- CdHg4Se5 in I-4: MACE-MPA-0 (machine-learned potential) elastic stiffness coefficient c44 20.24 GPa, polycrystalline Poisson's ratio ν (Hill average) 0.350, longitudinal acoustic velocity (polycrystalline average) 2.840 km/s, transverse elastic wave velocity in the polycrystal 1.363 km/s, elastic-constant Debye temperature T_D 145.3 K
- MgPdSr in P-6m2: SevenNet-l3i5 (machine-learned potential) elastic stiffness coefficient c44 15.62 GPa, polycrystalline Poisson's ratio ν (Hill average) 0.381, longitudinal acoustic velocity (polycrystalline average) 3.375 km/s, transverse elastic wave velocity in the polycrystal 1.481 km/s, elastic-constant Debye temperature T_D 165.2 K
- AgAu3Ti2 in P4mm: PBEsol elastic stiffness coefficient c44 78.64 GPa, largest on-site spin moment 0.317 μB, direction-averaged Drude plasma frequency 2.276 eV, basal-plane Drude plasma energy ħω_p 2.517 eV, ω_p ∥ c 1.692 eV, (ρλ)_avg over directions 25.17 10⁻¹⁶ Ω m²
- L12 Al3Zr: PBEsol elastic stiffness coefficient c44 79.86 GPa, polycrystalline Poisson's ratio ν (Hill average) 0.233, longitudinal acoustic velocity (polycrystalline average) 6.939 km/s, transverse elastic wave velocity in the polycrystal 4.096 km/s, elastic-constant Debye temperature T_D 527.2 K; vs experimental value: Al3Zr (I4/mmm): Poisson's ratio 0.19 (single crystal), Debye temperature 575 K (from elastic constants, from measured room-temperature elastic constants)
- B2CTe in I-42d: SevenNet-l3i5 (machine-learned potential) (remark: doubtful: it relaxed to a cell whose proportions differ from the given one's by over 8%) elastic stiffness coefficient c44 102.2 GPa, polycrystalline Poisson's ratio ν (Hill average) 0.340, longitudinal acoustic velocity (polycrystalline average) 7.449 km/s, transverse elastic wave velocity in the polycrystal 3.668 km/s, elastic-constant Debye temperature T_D 537.3 K
- Hf2YB6 in P6/mmm: PET-OMat-S (machine-learned potential) elastic stiffness coefficient c44 228.8 GPa, polycrystalline Poisson's ratio ν (Hill average) 0.111, longitudinal acoustic velocity (polycrystalline average) 7.482 km/s, transverse elastic wave velocity in the polycrystal 4.948 km/s, elastic-constant Debye temperature T_D 734.0 K
- Bi2BaO6 in P-31m: PET-OMAD-S (machine-learned potential) elastic stiffness coefficient c44 24.56 GPa, polycrystalline Poisson's ratio ν (Hill average) 0.335, longitudinal acoustic velocity (polycrystalline average) 3.887 km/s, transverse elastic wave velocity in the polycrystal 1.935 km/s, elastic-constant Debye temperature T_D 249.4 K
- HfBa2S2Te2 in I4/mmm: PET-OMat-S (machine-learned potential) elastic stiffness coefficient c44 12.58 GPa, polycrystalline Poisson's ratio ν (Hill average) 0.278, longitudinal acoustic velocity (polycrystalline average) 3.572 km/s, transverse elastic wave velocity in the polycrystal 1.980 km/s, elastic-constant Debye temperature T_D 207.2 K